Simulation summary

sodium beryllium palladium bromide NaBePdBr5 (space group Pm, no. 6)
functional: r2SCAN+rVV10
remark: without LO-TO splitting
ω_max(Γ): 556 1/cm

YBiAs2O8 (space group I-4m2, no. 119)
functional: HSE06
cell volume per atom: 13.7 Å³ per atom

KLiN2O6 (space group P-4, no. 81)
functional: r²SCAN
cell volume per atom: 14.4 Å³ per atom

Rb2P3 (space group Fmmm)
functional: r2SCAN+rVV10
cell volume per atom: 31.2 Å³ per atom
experimental value: volume = 31.77 Å³/atom (diffraction)